crystal  space group  method  result  observed
NaZnSO4F  C2/c  BEEF-vdW  calculated energy band gap 4.28 eV  -
fluorite-type CoSi2  Fm-3m  r2SCAN-L  volume per atom 12.6 Å³/atom  volume 12.87 Å³/atom (diffraction)